First-principles data

| formula | symmetry | case | functional | remark | result | experimental value |
|---|---|---|---|---|---|---|
| Heusler DyPd2Sn | - | - | DFT-PBEsol | - | lattice parameter a 6.689 angstrom | a = 6.72 Å (diffraction) |
| CrPd14Ag | P4/mmm | neutral B interstitial, 32-atom cell | SCAN+rVV10 | - | DOS within ~0.4 eV of E$_F$ 1.099 states/eV per atom; electron spin polarization in an energy window around E$_F$ 25.26 %; net magnetic moment of the simulation cell (spin only) 3.618 μ_B; largest atomic spin magnetic moment 3.279 μ_B | - |
| hexagonal Zr$_4$C$_2$SbS | P$\bar{6}$m2 | - | vdW-DF2 | - | DOS within ~0.2 eV of E$_F$ 0.390 states/eV per atom | - |
| tetragonal KNaLaNbO$_5$ | P4/nmm | (100) facet, film thickness 8.6 Å | HSE12s | - | EA 1.03 eV | - |
| La3RhPt2Sn3 | P-62m | (10-10) surface, 13.1 Å film | r2SCAN+SOC | - | workfunction 2.74 eV | - |
| scheelite-type CaMoO4 | I41/a | (001) surface, 11.3 Å film | DFT (r2SCAN) | - | EA 4.01 eV | - |
| rhombohedral Ti$_3$VTe$_8$ | R$\bar{3}$m | - | HSE06+D3(BJ) | doubtful: the cells may be in different spin or electronic states, so their differences needn't come from the stated change | electron spin polarization in an energy window around E$_F$ 21.27 %; largest atomic spin magnetic moment 1.924 μ_B | - |
| cubic Ba$_2$ScZrO$_6$ | Fm$\bar{3}$m | $\mathrm{Ti_{Zr}}$ center, 1 of 4 replaced | DFT-PBEsol | - | substitution energy E$_{sub}$ 0.61 eV | - |
| tetragonal Pd$_6$NiCu | P4/mmm | $\mathrm{Ir_{Ni}}$ center, 1 of 4 replaced | SOGGA11 | - | DOS within ~0.4 eV of E$_F$ 1.451 states/eV per atom; electron spin polarization in an energy window around E$_F$ -19.24 %; net magnetic moment of the simulation cell (spin only) 6.137 μ_B; largest atomic spin magnetic moment 0.903 μ_B | - |
| Sr4BiP2 | I-42d | Sn substituting for Bi, 25% Sn | SCAN | - | DOS within ~0.4 eV of E$_F$ 0.645 states/eV per atom | - |
| rhombohedral Ta$_7$V$_6$ | R$\bar{3}$m | - | DFT-PBEsol | - | bulk modulus B 210 GPa | - |
| monoclinic CuMnBiSe$_3$ | P2$_1$/m | (010) facet, film thickness 7.8 Å | DFT-PBEsol | not the ground state | largest atomic spin magnetic moment 4.148 μ_B | - |